Compound; Symmetry; Case; Functional; Result; experiment
MnAlPb; P4/nmm; -; PBEsol; "crystal density 8.823 g/cm3; average nearest-neighbor distance 2.655 Å; cell length a 4.131 Å; length of lattice vector c 6.376 Å; average distance from the Pb site to its 9 nearest neighbors 2.920 Å"; -
CdHg3S2TeSe; Imm2; Imm2 order with 50% unlike pairs; r²SCAN; "crystal density 7.021 g/cm3; average nearest-neighbor distance 2.625 Å; cell length a 8.702 Å; lattice constant b 8.715 Å; length of lattice vector c 12.29 Å"; -
C2H6Cu; P21/c; -; r²SCAN+D3(BJ); "crystal density 2.252 g/cm3; average nearest-neighbor distance 1.189 Å; cell length a 6.216 Å; lattice constant b 6.208 Å; length of lattice vector c 8.297 Å; angle between the a and c axes of the conventional cell 120.4 degrees"; -
K2ScTlBr6; R3; -; PBEsol; "crystal density 3.807 g/cm3; average nearest-neighbor distance 2.815 Å; cell length a 7.853 Å; length of lattice vector c 39.54 Å; avg. 1NN shell distance (Br site) 2.644 Å"; -
PdCuSn4; P4/mmm; -; r²SCAN; "crystal density 7.962 g/cm3; average nearest-neighbor distance 2.788 Å; cell length a 4.567 Å; length of lattice vector c 6.448 Å; average distance from the Cu site to its 8 nearest neighbors 2.784 Å"; -
RbVOCl4; C2; -; r²SCAN+D3(BJ); "crystal density 2.892 g/cm3; average nearest-neighbor distance 2.219 Å; cell length a 11.18 Å; angle between the a and c axes of the conventional cell 109.7 degrees; avg. 1NN shell distance (Cl site) 2.265 Å"; -
Au3AgIn3Sb2; C2221; -; r²SCAN; "crystal density 9.884 g/cm3; average nearest-neighbor distance 2.809 Å; cell length a 6.667 Å; lattice constant b 19.66 Å; length of lattice vector c 6.598 Å"; -
SrNiO2; Cmcm; -; r²SCAN; "crystal density 5.525 g/cm3; average nearest-neighbor distance 2.082 Å; cell length a 3.305 Å; lattice constant b 11.50 Å; length of lattice vector c 5.642 Å; average distance from the Ni site to its 4 nearest neighbors 1.943 Å"; a = 3.581, b = 16.362, c = 3.915 Å (diffraction, on the paper's own axes)
TiNi2Si3; R3m; -; r²SCAN; "crystal density 5.063 g/cm3; average nearest-neighbor distance 2.343 Å; cell length a 3.835 Å; length of lattice vector c 19.28 Å; average distance from the Ti site to its 10 nearest neighbors 2.606 Å"; -
Ag2MgC2O6; R-3; -; r²SCAN; "crystal density 4.934 g/cm3; average nearest-neighbor distance 1.562 Å; cell length a 4.973 Å; length of lattice vector c 16.97 Å; average distance from the Ag site to its 6 nearest neighbors 2.550 Å"; -
HfTa4W5; P4/mmm; -; r²SCAN; "crystal density 17.66 g/cm3; average nearest-neighbor distance 2.798 Å; cell length a 3.240 Å; length of lattice vector c 16.32 Å; average distance from the Hf site to its 8 nearest neighbors 2.885 Å"; -
Nb3W3Mo2; Cmm2; -; r²SCAN; "crystal density 12.85 g/cm3; average nearest-neighbor distance 2.749 Å; cell length a 3.200 Å; lattice constant b 4.532 Å; length of lattice vector c 18.22 Å; avg. 1NN shell distance (Nb site) 2.954 Å"; -
Nb3Pt3Ge2Si; P-62m; -; PBEsol; "crystal density 12.40 g/cm3; average nearest-neighbor distance 2.527 Å; cell length a 6.484 Å; length of lattice vector c 3.816 Å; average distance from the Pt site to its 12 nearest neighbors 2.789 Å"; -
YNiSi; I41md; -; PBEsol; "crystal density 5.523 g/cm3; average nearest-neighbor distance 2.496 Å; cell length a 3.958 Å; length of lattice vector c 13.49 Å; average distance from the Y site to its 12 nearest neighbors 3.009 Å"; -
ordered AlAs0.75Sb0.25; I212121; -; HSE06; "crystal density 3.875 g/cm3; average nearest-neighbor distance 2.489 Å; cell length a 5.798 Å; lattice constant b 5.801 Å; length of lattice vector c 23.16 Å"; -
MgV2O4; Cmcm; ↑↓↑↓ spin stacking of (010) planes; r²SCAN; "crystal density 4.767 g/cm3; average nearest-neighbor distance 1.992 Å"; MgV2O4 (spinel, Fd-3m): density = 4.246 g/cm³ (X-ray density)
Ti2NbCo6Ni3; R3m; -; r²SCAN; "crystal density 8.701 g/cm3; average nearest-neighbor distance 2.443 Å; cell length a 5.075 Å; length of lattice vector c 18.44 Å; average distance from the Nb site to its 12 nearest neighbors 2.553 Å"; -
Li2Ba2PBi; P-6m2; -; HSE06; "crystal density 5.008 g/cm3; average nearest-neighbor distance 2.978 Å; cell length a 4.748 Å; length of lattice vector c 8.976 Å; average distance from the P site to its 3 nearest neighbors 2.741 Å"; -
Cu2SnSeTe2; Cmc21; -; r²SCAN; "crystal density 5.969 g/cm3; average nearest-neighbor distance 2.512 Å; cell length a 12.73 Å; lattice constant b 7.264 Å; length of lattice vector c 6.981 Å; average distance from the Sn site to its 4 nearest neighbors 2.726 Å"; -
ReSSe; Cm; -; r²SCAN+D3(BJ); "crystal density 8.582 g/cm3; average nearest-neighbor distance 2.421 Å; cell length a 13.02 Å; lattice constant b 3.080 Å; length of lattice vector c 5.824 Å; angle between the a and c axes of the conventional cell 99.85 degrees"; -
HgIn4Bi4Te; R3m; -; r²SCAN; "crystal density 7.066 g/cm3; average nearest-neighbor distance 2.890 Å; cell length a 4.770 Å; length of lattice vector c 58.08 Å; average distance from the Bi site to its 4 nearest neighbors 2.917 Å"; -
AgSnBi; P42/mmc; -; r²SCAN; "crystal density 8.788 g/cm3; average nearest-neighbor distance 2.990 Å"; -
Pb2OF2; P42/nmc; -; PBEsol; "crystal density 8.202 g/cm3; average nearest-neighbor distance 2.352 Å; cell length a 8.155 Å; length of lattice vector c 5.704 Å; average distance from the Pb site to its 6 nearest neighbors 2.480 Å"; density = 8.16 g/cm³ (single crystal, measured density), a = 8.155, c = 5.722 Å (single crystal, X-ray diffraction)
ZnGeSe3; R-3; -; HSE06; "crystal density 5.105 g/cm3; average nearest-neighbor distance 2.423 Å; cell length a 6.440 Å; length of lattice vector c 20.37 Å; average distance from the Se site to its 3 nearest neighbors 2.498 Å"; -